YbBi2 (Cmcm): theory against experiment

Debye temperature: calculated: r2SCAN+rVV10 148 K | measured: 148 K (calorimetric, T^3 term of low-temperature heat capacity)
Electron-phonon coupling: calculated: linear response in PBEsol 0.31 | measured: 0.5 (by McMillan's formula, from Tc and Debye temperature)